Simulation summary

lithium calcium antimonide Li4CaSb2 in R-3m, (10-11) surface, d_slab = 7.9 Å by HISS+SOC → calculated smallest direct gap 1.313 eV
SrGe2I6 in C2/m, sheet, 1-layer slab by HSE12 → calculated smallest direct gap 3.483 eV
CaAl2Se4, (100) film, about 7 Å thick (on the ordered crystal's own axes), with Te for the outermost Se by TASK → calculated smallest direct gap 3.924 eV
SrAu2SiSe4(100) slab in I222, d_slab = 9.8 Å by HSE → calculated smallest direct gap 2.581 eV
potassium tin telluride K2Sn3Te5 in C2/m, (100) surface, d_slab = 20.4 Å by BEEF-vdW (remark: doubtful) → calculated smallest direct gap 0.305 eV
ordered AlP0.2Sb0.8(100) slab in I-4, d_slab = 14.2 Å by LDA → calculated smallest direct gap 0.417 eV
TlCl in Fm-3m, (001) surface, 12.7 Å film by evGW0@r2SCAN → calculated smallest direct gap 5.415 eV [measured: bulk TlCl (Pm-3m): smallest direct gap 3.42 eV]
ordered In0.8Ga0.2As0.6Sb0.4(11-20) slab in R3m, d_slab = 4.4 Å by HSE → calculated smallest direct gap 2.163 eV
potassium tantalum nitride KTaN2 in I-42d, (110) surface, d_slab = 6.1 Å by HSE → calculated smallest direct gap 1.657 eV [measured: bulk KTaN2 (Pbca): band gap 2.5 eV (powder, diffuse reflectance)]
RbLiSe in P4/nmm, (100) surface, 16.0 Å film by HSE → calculated smallest direct gap 3.027 eV
lanthanum thallium sulfide LaTl5S4 in C2/m, (100) surface, d_slab = 16.6 Å by r²SCAN → calculated smallest direct gap 1.558 eV
NiSiSe in Pca21 by HSE → calculated smallest direct gap 0.881 eV, hole mass (harmonic mean over directions) 0.291 m_e